First-principles data

GaAl$_{2}$ScO$_{6}$ (R3) was studied in MACE-MPA-0 (machine-learned potential), where its elastic stiffness constant C$_{44}$ equals 90.18 GPa, its Poisson's ratio (Voigt–Reuss–Hill average) equals 0.287, its speed of sound (longitudinal, polycrystalline) equals 8.564 km/s, its isotropic aggregate V$_{S}$ equals 4.677 km/s and its elastic-constant Debye temperature T$_{D}$ equals 725.4 K.
Within MACE-MPA-0 (machine-learned potential), Li2TaNbO6 (R-3) is found to have an elastic stiffness constant C$_{44}$ of 105.3 GPa.
ordered Mg$_{0.25}$Cd$_{0.25}$Zn$_{0.5}$O (P3m1) was studied in MACE-MPA-0 (machine-learned potential), where its elastic stiffness constant C$_{44}$ equals 26.65 GPa, its Poisson's ratio (Voigt–Reuss–Hill average) equals 0.366, its speed of sound (longitudinal, polycrystalline) equals 5.468 km/s, its isotropic aggregate V$_{S}$ equals 2.514 km/s and its elastic-constant Debye temperature T$_{D}$ equals 354.9 K.
Within PET-OMat-S (machine-learned potential), CoNi2Cu2 (R-3m) is found to have an elastic stiffness constant C$_{44}$ of 60.28 GPa, a Poisson's ratio (Voigt–Reuss–Hill average) of 0.313, a speed of sound (longitudinal, polycrystalline) of 5.490 km/s, an isotropic aggregate V$_{S}$ of 2.866 km/s and an elastic-constant Debye temperature T$_{D}$ of 427.3 K.
Experiment gives HfN (Fm-3m) a C44 of 150 GPa (rock salt), a Poisson's ratio of 0.25 (cubic) and a Debye temperature of 291 K (NaCl type, 298 K, diffraction, X-ray Debye-Waller factors). Within PBEsol, B1 HfN is found to have an elastic stiffness constant C$_{44}$ of 122.9 GPa, a Poisson's ratio (Voigt–Reuss–Hill average) of 0.258, a speed of sound (longitudinal, polycrystalline) of 6.060 km/s, an isotropic aggregate V$_{S}$ of 3.459 km/s and an elastic-constant Debye temperature T$_{D}$ of 509.0 K.
InAl2As3 (P3m1) (on the lattice of GaAl2As3) was studied in PET-MAD-S 1.6 (machine-learned potential), where its elastic stiffness constant C$_{44}$ equals 29.47 GPa.
ordered ScGa$_{0.5}$Al$_{0.5}$O$_{3}$ (R3) was studied in MACE-MPA-0+D3(BJ) (machine-learned potential), where its elastic stiffness constant C$_{44}$ equals 88.94 GPa, its Poisson's ratio (Voigt–Reuss–Hill average) equals 0.287, its speed of sound (longitudinal, polycrystalline) equals 8.157 km/s, its isotropic aggregate V$_{S}$ equals 4.461 km/s and its elastic-constant Debye temperature T$_{D}$ equals 681.0 K.
HgGeSb$_{2}$ (R3m) was studied in MACE-MPA-0 (machine-learned potential), where its elastic stiffness constant C$_{44}$ equals 9.48 GPa.
α-ZnCl$_{2}$ was studied in MACE-MPA-0 (machine-learned potential), where its elastic stiffness constant C$_{44}$ equals 6.60 GPa, its Poisson's ratio (Voigt–Reuss–Hill average) equals 0.240, its speed of sound (longitudinal, polycrystalline) equals 2.321 km/s, its isotropic aggregate V$_{S}$ equals 1.357 km/s and its elastic-constant Debye temperature T$_{D}$ equals 144.7 K.
When Fe (Im-3m) is measured, the C44 is 112 GPa (α, single crystal, 293 K, ultrasonic), the ordered moment is 2.22 μB (bcc, for Fe, polarised neutron diffraction), the Poisson's ratio is 0.29 (α, 298 K), the longitudinal speed of sound is 5950 m/s (polycrystal, electrolytic), the transverse speed of sound is 3240 m/s (298 K, Armco iron) and the Debye temperature is 457 K (bcc, 0 K, calorimetric). Within PBEsol, alpha-Fe is found to have an elastic stiffness constant C$_{44}$ of 125.4 GPa, a max. atomic spin moment m$_{s}$ of 2.084 Bohr magnetons, a Poisson's ratio (Voigt–Reuss–Hill average) of 0.296, a speed of sound (longitudinal, polycrystalline) of 6.409 km/s, an isotropic aggregate V$_{S}$ of 3.450 km/s and an elastic-constant Debye temperature T$_{D}$ of 518.7 K.
In experiments on ZnAg (Pm-3m), the C44 is 54.8 GPa (ultrasonic pulse-echo data of Matsuo 1980). β′-ZnAg (Pm-3m) was studied in r2SCAN, where its elastic stiffness constant C$_{44}$ equals 62.43 GPa and its Poisson's ratio (Voigt–Reuss–Hill average) equals 0.395.
Within SevenNet-0 (machine-learned potential), In$_{5}$P$_{3}$Bi$_{2}$ (I-4m2) (lattice fixed to that of In$_{5}$P$_{3}$Sb$_{2}$) is found to have an elastic stiffness constant C$_{44}$ of 7.13 GPa, a Poisson's ratio (Voigt–Reuss–Hill average) of 0.410, a speed of sound (longitudinal, polycrystalline) of 3.102 km/s, an isotropic aggregate V$_{S}$ of 1.213 km/s and an elastic-constant Debye temperature T$_{D}$ of 131.4 K.
Cu$_{5}$Cd (P6/mmm) was studied in PET-OMAD-S (machine-learned potential), where its elastic stiffness constant C$_{44}$ equals 40.43 GPa, its Poisson's ratio (Voigt–Reuss–Hill average) equals 0.327, its speed of sound (longitudinal, polycrystalline) equals 4.567 km/s, its isotropic aggregate V$_{S}$ equals 2.316 km/s and its elastic-constant Debye temperature T$_{D}$ equals 324.3 K.
Within SevenNet-0 (machine-learned potential), Cu$_{2}$MoTi (P4mm) (remark: doubtful: it relaxed to a cell whose proportions differ from the given one's by over 8%) is found to have an elastic stiffness constant C$_{44}$ of 51.76 GPa, a Poisson's ratio (Voigt–Reuss–Hill average) of 0.394, a speed of sound (longitudinal, polycrystalline) of 5.434 km/s, an isotropic aggregate V$_{S}$ of 2.271 km/s and an elastic-constant Debye temperature T$_{D}$ of 318.0 K.
Within MACE-MPA-0 (machine-learned potential), HfScSi (P6$_{3}$/mmc) is found to have an elastic stiffness constant C$_{44}$ of 70.51 GPa, a Poisson's ratio (Voigt–Reuss–Hill average) of 0.292, a speed of sound (longitudinal, polycrystalline) of 4.883 km/s, an isotropic aggregate V$_{S}$ of 2.647 km/s and an elastic-constant Debye temperature T$_{D}$ of 332.3 K.
Within PET-OMat-S (machine-learned potential), Al$_{4}$Te$_{3}$ (R-3m) is found to have an elastic stiffness constant C$_{44}$ of 32.40 GPa, a Poisson's ratio (Voigt–Reuss–Hill average) of 0.260, a speed of sound (longitudinal, polycrystalline) of 4.082 km/s, an isotropic aggregate V$_{S}$ of 2.325 km/s and an elastic-constant Debye temperature T$_{D}$ of 263.9 K.
ordered Sn$_{0.25}$Ge$_{0.5625}$Si$_{0.1875}$ (P3m1) was studied in PET-MAD-S 1.6 (machine-learned potential), where its elastic stiffness constant C$_{44}$ equals 26.92 GPa.
Within PET-MAD-S 1.6 (machine-learned potential), PbSiC$_{2}$ (I-42d) (lattice fixed to that of SnSiC$_{2}$) is found to have an elastic stiffness constant C$_{44}$ of 152.6 GPa, a Poisson's ratio (Voigt–Reuss–Hill average) of 0.285, a speed of sound (longitudinal, polycrystalline) of 6.548 km/s, an isotropic aggregate V$_{S}$ of 3.589 km/s and an elastic-constant Debye temperature T$_{D}$ of 507.2 K.
Within PET-OMAD-S (machine-learned potential), HfSiC$_{2}$ (P3m1) is found to have an elastic stiffness constant C$_{44}$ of 21.30 GPa and a Poisson's ratio (Voigt–Reuss–Hill average) of 0.352.
Within MACE-MPA-0 (machine-learned potential), ordered Mg$_{0.5}$Zn$_{0.5}$GeSb$_{2}$ (I-4) is found to have an elastic stiffness constant C$_{44}$ of 15.49 GPa.
Experimentally, ZnTe (F-43m) has a Poisson's ratio of 0.3 (isotropic average of measured elastic constants) and a longitudinal speed of sound of 3.8 km/s (298 K). Experimentally, ZnTe (sphalerite, F-43m) has a Debye temperature of 226 K (0 K). Within Stillinger-Weber (force field), wurtzite ZnTe (P6$_{3}$mc) is found to have an elastic stiffness constant C$_{44}$ of 18.49 GPa, a Poisson's ratio (Voigt–Reuss–Hill average) of 0.327, a speed of sound (longitudinal, polycrystalline) of 3.719 km/s, an isotropic aggregate V$_{S}$ of 1.888 km/s and an elastic-constant Debye temperature T$_{D}$ of 206.5 K.
Within MACE-MPA-0 (machine-learned potential), YSiGeNbO8 (I-4m2) is found to have an elastic stiffness constant C$_{44}$ of 76.48 GPa, a Poisson's ratio (Voigt–Reuss–Hill average) of 0.329, a speed of sound (longitudinal, polycrystalline) of 7.823 km/s, an isotropic aggregate V$_{S}$ of 3.948 km/s and an elastic-constant Debye temperature T$_{D}$ of 576.4 K.
MoVTaP$_{3}$ (P-6) was studied in PET-OMAD-S (machine-learned potential), where its elastic stiffness constant C$_{44}$ equals 190.8 GPa, its Poisson's ratio (Voigt–Reuss–Hill average) equals 0.245, its speed of sound (longitudinal, polycrystalline) equals 6.603 km/s, its isotropic aggregate V$_{S}$ equals 3.839 km/s and its elastic-constant Debye temperature T$_{D}$ equals 524.5 K.
Li3La (P4/mmm) was studied in PET-OMAD-S (machine-learned potential) (remark: doubtful: the cell is unstable against strain in DFT), where its elastic stiffness constant C$_{44}$ equals 85.78 GPa, its Poisson's ratio (Voigt–Reuss–Hill average) equals 0.011, its speed of sound (longitudinal, polycrystalline) equals 7.798 km/s, its isotropic aggregate V$_{S}$ equals 5.484 km/s and its elastic-constant Debye temperature T$_{D}$ equals 591.6 K.
Mg$_{3}$O$_{2}$Se (P-3m1) (lattice fixed to that of Mg$_{3}$O$_{2}$S) was studied in SevenNet-0 (machine-learned potential), where its elastic stiffness constant C$_{44}$ equals 83.01 GPa, its Poisson's ratio (Voigt–Reuss–Hill average) equals 0.299, its speed of sound (longitudinal, polycrystalline) equals 7.564 km/s, its isotropic aggregate V$_{S}$ equals 4.052 km/s and its elastic-constant Debye temperature T$_{D}$ equals 585.2 K.
Within PET-MAD-S 1.6 (machine-learned potential), ordered InP$_{0.25}$Sb$_{0.75}$ (P-4m2) (lattice fixed to that of In$_{4}$AsSb$_{3}$) is found to have an elastic stiffness constant C$_{44}$ of 29.84 GPa, a Poisson's ratio (Voigt–Reuss–Hill average) of 0.275, a speed of sound (longitudinal, polycrystalline) of 3.699 km/s, an isotropic aggregate V$_{S}$ of 2.061 km/s and an elastic-constant Debye temperature T$_{D}$ of 212.6 K.
Within SevenNet-l3i5 (machine-learned potential), MgGeN$_{2}$ (P3m1) (lattice fixed to that of MgSiN$_{2}$) is found to have an elastic stiffness constant C$_{44}$ of 39.91 GPa, a Poisson's ratio (Voigt–Reuss–Hill average) of 0.361, a speed of sound (longitudinal, polycrystalline) of 7.633 km/s, an isotropic aggregate V$_{S}$ of 3.555 km/s and an elastic-constant Debye temperature T$_{D}$ of 532.5 K.
Within PET-OMat-S (machine-learned potential), TlInCo$_{4}$ (P-6m2) is found to have an elastic stiffness constant C$_{44}$ of 13.48 GPa.
Ti4ZnSnN2 (P-6m2) was studied in PET-OMAD-S (machine-learned potential), where its elastic stiffness constant C$_{44}$ equals 81.71 GPa.
Mo$_{6}$TaTi (P4/mmm) was studied in EAM (force field), where its elastic stiffness constant C$_{44}$ equals 106.0 GPa, its Poisson's ratio (Voigt–Reuss–Hill average) equals 0.303, its speed of sound (longitudinal, polycrystalline) equals 5.992 km/s, its isotropic aggregate V$_{S}$ equals 3.185 km/s and its elastic-constant Debye temperature T$_{D}$ equals 420.2 K.
AlIn$_{2}$ScO$_{6}$ (R3) was studied in SevenNet-l3i5 (machine-learned potential), where its elastic stiffness constant C$_{44}$ equals 70.38 GPa, its Poisson's ratio (Voigt–Reuss–Hill average) equals 0.310, its speed of sound (longitudinal, polycrystalline) equals 6.875 km/s, its isotropic aggregate V$_{S}$ equals 3.609 km/s and its elastic-constant Debye temperature T$_{D}$ equals 529.6 K.
Experimentally, Sn3N4 (Fd-3m) has a Vickers hardness of 11 GPa (load 1 N). β-Sn$_{3}$N$_{4}$ was studied in PET-MAD-S 1.6 (machine-learned potential), where its elastic stiffness constant C$_{44}$ equals 30.80 GPa, its Poisson's ratio (Voigt–Reuss–Hill average) equals 0.367, its H$_{V}$ (empirical estimate) equals 5.097 GPa, its speed of sound (longitudinal, polycrystalline) equals 5.242 km/s, its isotropic aggregate V$_{S}$ equals 2.405 km/s and its elastic-constant Debye temperature T$_{D}$ equals 315.3 K.